First-principles data

Ni$_4$ZrHf$_2$As$_4$ in I-42m, tetragonal by TM -> computed E$_g$ 0.6 eV
BaCaAu2As2 in P-3m1 by HSE12s -> computed E$_g$ 0.0 eV
Li$_2$Au$_2$La in I4/mmm, tetragonal, (001) plane strained biaxially by +0.8% by HSE -> computed E$_g$ 0.0 eV
La2FeHgO6 in R-3, R-3 order with 57% unlike pairs by SOGGA11 -> computed E$_g$ 0.0 eV
InB$_3$N$_4$ in Amm2, orthorhombic, (010) plane strained biaxially by +1.5% by B1WC -> computed E$_g$ 2.0 eV
VHfS$_2$Se$_2$ in P-3m1, trigonal by HSE (remark: doubtful) -> computed E$_g$ 0.4 eV
CdAgCuGeSe$_2$Te$_2$ in P1, triclinic, +1% uniaxial strain parallel to [010] by HSE -> computed E$_g$ 0.7 eV
In$_2$Al$_3$P$_2$Sb$_3$ in Cm, monoclinic, using the Al$_3$In$_2$As$_2$Sb$_3$ cell parameters by HSE -> computed E$_g$ 1.2 eV
SnAg$_2$MgSe$_4$ in I-42m, tetragonal by TPSSh -> computed E$_g$ 0.9 eV
Mo$_4$WGe$_3$ in I4/mcm, tetragonal by GGA-PBEsol -> computed E$_g$ 0.0 eV
C$_4$H$_{20}$B$_4$Cl$_2$N$_2$O$_6$ in P-1, triclinic, P = 2 GPa by HSEsol -> computed E$_g$ 5.2 eV
CaBa$_2$NAs in P4/mmm, tetragonal by B1WC -> computed E$_g$ 0.3 eV
KCO$_2$H in Cmcm, orthorhombic by HSE -> computed E$_g$ 6.2 eV
VCu$_2$NaS$_4$ in P-42m, tetragonal, -1.2% uniaxial strain parallel to [110] by r2SCANh -> computed E$_g$ 1.8 eV
SnIn$_3$Ag$_8$ in R3m, rhombohedral by HSE -> computed E$_g$ 0.0 eV
Sc9Al3N2 in P-3m1, at 16 GPa by r²SCAN -> computed E$_g$ 0.0 eV
wurtzite-derived Mg$_2$PN$_3$, -0.75% uniaxial strain parallel to [001] by RS-DDH -> computed E$_g$ 5.8 eV [observed: unstrained Mg2PN3 (Cmc21): band gap = 5.3 eV (powder, N K-edge X-ray emission and absorption spectroscopy)]
ZnCu2In2S5 in P1 by GGA-PBEsol -> computed E$_g$ 0.0 eV
SeS$_2$ (selenium disulfide) in P-3m1, trigonal by rev-vdW-DF2 -> computed E$_g$ 0.5 eV
Co2Pt7 in P-31m, on the lattice of Rh2Pt7 by HSE -> computed E$_g$ 0.0 eV
CsIBr in C2/m, C2/m order with 100% unlike pairs by DFT-LDA -> computed E$_g$ 2.0 eV
ScMg$_3$Te$_4$ in Cmmm, orthorhombic by PBEsol+SOC -> computed E$_g$ 0.0 eV
C$_6$H$_{14}$N$_2$Te$_{10}$ in P-1, triclinic, -1.6% uniaxial strain parallel to [100] by HSE06+D3(BJ) -> computed E$_g$ 1.2 eV
AgMg$_2$F$_5$ in Cmcm, orthorhombic by HSE -> computed E$_g$ 4.3 eV
Ni$_3$Mo in P6$_3$/mmc, hexagonal by HSE -> computed E$_g$ 0.0 eV
C$_7$H$_{11}$NO$_5$ in P-1, triclinic, +2% strain along the [010] axis, no transverse cell relaxation by RS-DDH -> computed E$_g$ 5.6 eV
monoclinic TaHfS2Se2 in C2/m, -2.25% biaxial strain in the (100) plane by HSE06+D3(BJ) -> computed E$_g$ 0.0 eV
Hg$_7$Se$_5$Te$_2$ in R3m, rhombohedral by HSE -> computed E$_g$ 0.0 eV
SiNH6F in R3m by B3PW91 -> computed E$_g$ 7.1 eV
AsIn2AlO6 in R3 by LAK -> computed E$_g$ 2.7 eV
AlTlAgNaS$_4$ in I-4, tetragonal, using the CuAgTlAlS$_4$ cell parameters by HSEsol -> computed E$_g$ 2.4 eV
WSe$_2$ (tungsten diselenide) in P-6m2, hexagonal, (0001) plane strained biaxially by -3% by HSE06+D3 -> computed E$_g$ 1.6 eV [observed: unstrained WSe2 (2H): band gap = 1.2 eV (bulk)]